At the MS-B86bl level, corundum-type vanadium(III) oxide [R-3c] (under biaxial strain of +1% in the (11-20) plane) shows a net spin moment of 0.80 μ_B/atom.
At the DFT (LDA) level, C2H3As [Cmc21] (remark: doubtful: it relaxed to a cell whose proportions differ from the given one's by over 8%) shows a computed Eg^dir of 2.107 eV.
At the SCAN+rVV10 level, AgHgS [Ima2] shows a computed Eg^dir of 1.418 eV.
At the MACE-MPA-0+D3(BJ) (machine-learned potential) level, CdAl2SnO6 [P-3m1] shows a Hill shear modulus of 50.59 GPa, a polycrystalline Young's modulus (Hill) of 133.0 GPa, an elastic stiffness constant C11 of 254.4 GPa, an elastic stiffness constant C12 of 118.1 GPa, an elastic stiffness constant C13 of 104.9 GPa and an elastic stiffness constant C33 of 99.09 GPa.
According to DFT-PBEsol, VCrB2 [Amm2] has a heat of formation of -0.74 eV per atom.
At the LDA (VWN) level, Mo2GaC MAX phase (uniaxial strain ∥ [0001]: -1.6%) shows an electronic density of states near the Fermi level (within about 0.2 eV) of 0.576 states/eV per atom.
According to DFT (LDA), MgPtNiIn [F-43m] has an electronic density of states near the Fermi level (within about 0.2 eV) of 0.487 states/eV per atom and an average band velocity magnitude at EF of 6.939 10⁵ m/s.
According to vdW-DF2, InV4NiSe8 [F-43m] (remark: doubtful) has a net spin moment of 0.50 μ_B/atom.
According to r2SCAN+SOC, ScTaMoIr [F-43m] (lattice fixed to that of TiTaMoIr) has an electronic density of states near the Fermi level (within about 0.2 eV) of 0.843 states/eV per atom.
According to DFT-PBEsol, SrAu3Pb [P4/nmm] has a heat of formation of -0.33 eV per atom.
At the DFT-HSE06 level, SnSe2 [P-3m1] (on the lattice of SnS2) shows a computed energy gap of 0.98 eV. Measurements on unstrained SnSe2 (1T layered hexagonal (trigonal), P-3m1) find a band gap of 1.21 eV (77.6 K, scanning tunneling spectroscopy).
According to MS-B86bl, Ba2Ag4InPb3 [P-4m2] has a volume of 28.2 Å³ per atom.
According to RPA@r2SCAN, NaGaGeO4 [I-4] (remark: doubtful: it includes the strain energy of another functional's geometry) has a heat of formation of -2.04 eV per atom.
According to DFT-PBEsol, SrAlGeH [P3m1] (+1% biaxial strain in the (10-10) plane) has an electron band mass of 0.22 m_e.
According to DFT-HSE06, Au6Sn5 [C2/c] (+1.5% biaxial strain in the (001) plane) has an electronic density of states near the Fermi level (within about 0.4 eV) of 0.337 states/eV per atom, an energy difference ΔE with respect to the unstrained lattice of 0.607 meV/atom and a mean in-plane normal stress in the tension-positive convention of 0.263 GPa.
According to DFT-HSE06, ZnMoO4 [P2/c] has a volume of 11.0 Å³ per atom. When ZnMoO4 (P-1) is measured, the volume is 14.27 Å³/atom (diffraction).
According to rev-vdW-DF2, Ge2S2SeTe [Cm] (lattice fixed to that of Sn2S2SeTe) has an electronic density of states near the Fermi level (within about 0.2 eV) of 0.141 states/eV per atom.
According to SevenNet-0 (machine-learned potential), Mg2Ge2SbPAs2 [P1] has a lowest zone-center optical phonon frequency (negative if imaginary) of 26.02 1/cm.
At the r2SCAN+D3(BJ) level, C7H8S [P21] shows an electron band mass of 1.37 m_e.
At the DFT-PBEsol level, Pd2MnGa [Fm-3m] (5 GPa) shows a volume of 13.8 Å³ per atom.
According to DFT-HSE06, WAs [Cmcm] (under biaxial strain of +3% in the (001) plane) has a volume of 16.0 Å³ per atom.
According to DFT-r2SCAN, TaV2Nb2Si10 [I4/mmm] (2.5 GPa) has a cell parameter a of 3.195 angstrom, a unit-cell parameter c of 40.02 angstrom, a density of 6.093 g cm⁻³, a mean nearest-neighbor separation of 2.561 angstrom, a shortest V–X distance (X in the first shell) of 2.537 angstrom and a first-shell V bond distance (max.) of 2.583 angstrom.
According to DFT-r2SCAN, Ge4SSe2Te [P2/m] (4.5 GPa) has a first-shell S bond distance (max.) of 2.731 angstrom and a volume change of -6.468 %.
At the DFT-r2SCAN level, PbHgZnTe3 [I4mm] (1 GPa) shows a cell parameter a of 4.350 angstrom, a unit-cell parameter c of 18.08 angstrom, a density of 8.307 g cm⁻³, a mean nearest-neighbor separation of 2.910 angstrom, a shortest Te–X distance (X in the first shell) of 2.764 angstrom and a first-shell Te bond distance (max.) of 3.227 angstrom.